Crystal	Symmetry	Case	Method	Remark	Result	expt.
Si₂CGe	R3m	-	BLYP	doubtful: it includes the strain energy of another functional's geometry	formation energy 0.46 eV per atom	-
NbHfCN	R3m	-	DFT-r2SCAN	-	lattice constant a 3.181 Å; lattice constant c 15.71 Å	-
TiZrBa₂O₆	Fm3̄m	neutral vacancy on the Ba sublattice (VBa), supercell size: 40 atoms, reference: pure elements	PET-OMat-S+D3(BJ) (machine-learned potential)	-	formation energy 8.61 eV	-
γ-triphosphorus pentanitride	-	(100)-oriented surface, 3.9 Å thin film	DFT-HSE06	-	electron affinity 4.70 eV	-
tin dioxide (SnO₂)	P4₂/nmc	-	DFT-r2SCAN	-	volume 11.4 Å³ per atom	SnO2 (P42/mnm): volume = 11.92 Å³/atom (diffraction)
Al₂SeS	R3m	two-dimensional crystal, layer count 2	HSE03	doubtful	electron affinity 3.91 eV	-
SnGeBi2Te5	P1	-	DFT (LDA)	doubtful: it includes the strain energy of another functional's geometry	formation energy -0.14 eV per atom	-
AlGaAs₂	P3m1	Sn substitutional on Ga (SnGa) (site 3 of 3), substitution level 1/9	DFT-PBEsol	-	substitution energy 1.17 eV	-